r2SCAN+rVV10 predicts that CaCoB in P4/nmm has a formation energy of -0.3 eV/atom.
r2SCAN+rVV10 predicts that PdSeI in P4₂/mmc has a formation energy of -0.3 eV/atom.
r2SCAN+rVV10 predicts that Ba2GeS4 in Pnma has a formation energy of -1.7 eV/atom.
r2SCAN+U gives HfTiO4 in P-1 a formation energy of -3.6 eV/atom. In the lab, HfTiO4 (orthorhombic alpha-PbO2 type, disordered, Pbcn) shows a formation enthalpy of -2034 kJ/mol, or -3.513 eV/atom (powder, 298 K, oxide-melt solution calorimetry with tabulated oxide enthalpies).
r²SCAN predicts that Na₂SiTeO₆ in R3 has a formation energy of -2.0 eV/atom.
r2SCAN+rVV10 gives Rb2HgSnS4 in I-42m a formation energy of -0.9 eV/atom.
r²SCAN gives Li8TaNb7O24 in R3 a formation energy of -2.8 eV/atom.
r2SCAN+U predicts that Na₂Ti₄O₉ in C2/m has a formation energy of -3.0 eV/atom.
r2SCAN+rVV10 gives Cs₂K₅O₂Br₃ in I4/mmm a formation energy of -1.6 eV/atom.
r2SCAN+rVV10 gives Sc₂Se₂S in C2/m a formation energy of -2.0 eV/atom.
r2SCAN+rVV10 predicts that LuRhGe in Pnma has a formation energy of -1.1 eV/atom.
r²SCAN predicts that CaRh₆Si₃As in P6̄m2 has a formation energy of -0.9 eV/atom.